Computed values

Crystal & Space group & Case & Functional & Mean atomic volume [Å³/atom] & lab value \\
\hline
Sn₃LaP₄ & Pm3̄m, cubic & - & SCAN & 24 & - \\
Ga2TeSe & R3m & +1.5% biaxial strain in the (0001) plane & SevenNet-l3i5+D3(BJ) (machine-learned potential) & 28 & - \\
HgP₂ & Pna2₁, orthorhombic & - & PET-OMat-S (machine-learned potential) & 24 & - \\
ZrSi2O6 & P-31m & - & OFR2 & 9 & - \\
δ-YH2 & Fm-3m & - & r2SCAN+D3(BJ)-ATM & 12 & volume 12.02 Å³/atom (diffraction) \\
RbAg2AuS2 & C2/m & -0.8% biaxial strain in the (010) plane & PBEsol & 27 & - \\
NbTe₂IBr & P1̄, triclinic & - & r2SCAN+D3(BJ) & 31 & - \\
CoLuPO & P4/nmm, tetragonal & (001) biaxial strain, ε = +0.75% & r2SCAN+rVV10 & 14 & - \\
VNbN & P4/nmm, tetragonal & - & vdW-DF3-opt2 & 12 & - \\
PbK₂Br₄ & C2/m, monoclinic & - & PBEsol & 35 & - \\
IrCuK₂H₆ & P3̄m1, trigonal & (0001) biaxial strain, ε = -0.5% & PBEsol & 13 & - \\
Zn₃CaSeTe₃ & R3m, rhombohedral & under 2 GPa pressure & LDA & 28 & - \\
PtFe₃N & Pm3̄m, cubic & - & OFR2 & 11 & - \\
VMgNaO₄ & Cmcm, orthorhombic & - & r2SCAN & 12 & - \\
Ni₅Pt & P6̄m2, hexagonal & (0001) biaxial strain, ε = +0.75% & PET-OMat-S (machine-learned potential) & 12 & - \\
RbCs₃S₂ & P4̄m2, tetragonal & - & PBEsol & 42 & - \\
Pb₄CGe₃ & P4̄m2, tetragonal & (001) biaxial strain, ε = -1.5% & rev-vdW-DF2 & 29 & - \\
Mg6In2N & Fm-3m & - & SG4 & 19 & - \\
InAlN2 & P3m1 & +1% biaxial strain in the (11-20) plane & OFR2 & 13 & - \\
HgCs₂SiSe₄ & I4̄, tetragonal & - & HSE06 & 34 & - \\
ZnTi₆Sb₂ & P6̄2m, hexagonal & - & PBEsol & 17 & - \\
Ni3Sn-type Rh₃Mo & - & - & PBEsol & 14 & volume 14.02 Å³/atom (diffraction) \\
oxide argyrodite Li₆PO₅Br & - & - & SOGGA & 11 & - \\
GaTa₃ & Pm3̄n, cubic & - & PET-OMAD-S (machine-learned potential) & 17 & - \\